Calculated properties

ZnAg2O2 in C2/c was studied in r2SCAN meta-GGA, where its shear modulus equals 15 GPa and its Young's modulus equals 43 GPa.

ThPt15In2Sn2 in R-3m was studied in r2SCAN meta-GGA, where its ΔEf equals -0.55 eV per atom.

GaAlN2 in P3m1 (temperature: 300) was studied in r2SCAN meta-GGA, where its κph ∥ c (300 K, BTE, r2SCAN) equals 134.41 W/m·K.

Cr2NiO7 in P2_1 (temperature: 300) was studied in Boltzmann equation in PET-OMat, on a structure that the potential relaxed and DFT didn't (remark: without scattering by spins), where its lattice thermal conductivity κb at 300 K from BTE calculations with an ML potential equals 1.02 W/m·K and its lattice thermal conductivity κL in the c direction at 300 K from the phonon BTE with a machine learning interatomic potential equals 1.23 W/m·K.

Within AMSET (on r2SCAN's bands), SiS2 in P4_2/nmc (wavelength: 248, thickness: 2000, diameter: 50, bias: 3, gap: HSE06, bands: semilocal, shift: 0.6) (remark: with an input set by hand) is found to have a μe in the photodiode of 138.8 cm2/V·s and a photodiode hole mobility μh of 34.6 cm2/V·s.

Within HSE06 hybrid DFT, MgP2N4 in R-3 is found to have a computed minimum direct band gap of 6.26 eV.

Within r2SCAN meta-GGA, Be4Fe in I4/m (spin-unpolarized) is found to have a volume per atom of 8.3 Å³ per atom.

Within r2SCAN meta-GGA, Pd2MgLi3H12 in P-4m2 is found to have a shear modulus of 29 GPa and a Young's modulus of 71 GPa.

Within r2SCAN meta-GGA, Bi8TiF6 in Pmmn is found to have a magnetic moment of 0.00 μB/atom.

Within G₀W₀@r2SCAN, Al2ZnTe4 in I-42m (gap: G0W0, wavelength: 193, thickness: 500) is found to have a computed target G0W0 bandgap for the scissors-shifted spectrum of 2.77 eV.

ScLuO3 in R-3 (temperature: 300) was studied in Boltzmann equation in PET-MAD, on a structure that the potential relaxed and DFT didn't, where its κC/(κP + κC) at 300 K (phonon BTE, ML potential) equals 3.43 %, its relative contribution of four-phonon processes to the scattering of heat-carrying modes at 300 K, from the Boltzmann transport equation with a machine-learned potential equals 3.4 %, its thermal-conductivity-weighted median phonon mean free path at 300 K from the BTE with a machine-learning interatomic potential equals 92.2 nm, its lattice thermal conductivity κa at 300 K (Boltzmann transport, ML potential) equals 9.02 W/m·K, its lattice thermal conductivity κb at 300 K from BTE calculations with an ML potential equals 9.02 W/m·K and its lattice thermal conductivity κL in the c direction at 300 K from the phonon BTE with a machine learning interatomic potential equals 9.66 W/m·K. Experimentally, ScLuO3 (cubic sesquioxide, Ia-3) has a thermal conductivity of 3.9 W/(m K) (single crystal, undoped).

LuRbF4 in P2_1/c was studied in r2SCAN meta-GGA, where its ε_inf equals 2.17, its min. optical phonon freq. (Γ point) equals 36 1/cm and its highest zone-centre vibrational frequency including the LO shift equals 523 1/cm.

wurtzite ZnO was studied in r2SCAN meta-GGA, where its aa component of the lattice thermal conductivity tensor at 300 K (BTE with r2SCAN force constants) equals 46.57 W/m·K, its lattice thermal conductivity along the b axis at 300 K (BTE, r2SCAN) equals 46.57 W/m·K, its κph ∥ c (300 K, BTE, r2SCAN) equals 53.28 W/m·K, its mean free path above which phonons carry half of the heat at 300 K (Boltzmann transport, r²SCAN) equals 120.3 nm, its average lattice thermal conductivity κL at 300 K without isotope scattering (Boltzmann transport equation, r2SCAN) equals 54.10 W/m·K and its four-phonon scattering fraction for heat-carrying modes at 300 K from the Boltzmann transport equation with r2SCAN equals 14.2 %. When ZnO (P63mc) is measured, the thermal conductivity is 60 W/(m K) (wurtzite, in the basal plane) and the thermal conductivity is 55 W/(m K) (along c, 295 K, time-domain thermoreflectance).

Within r2SCAN meta-GGA, GaMn4S5 in I4/m is found to have a volumetric mass density of 4.29 g/cc, a decomposition energy (negative if stable) of 120 meV/atom, a cohesive energy per atom of 3.98 eV per atom and an electronic DOS g(EF) of 0.04 per eV per atom.

Within r2SCAN+rVV10, Ba2GeTe in Cmcm is found to have a magnetic moment of 0.00 μB/atom.

a SnZn3Cs2Te6(001) slab in C2/c was studied in r2SCAN+rVV10, where its E_vac − E_VBM equals 4.21 eV.